First-principles data

* hexagonal YH3O3: GGA-PBE mean atomic volume 9 Å³/atom [experiment: volume = 8.59 Å³/atom (diffraction)]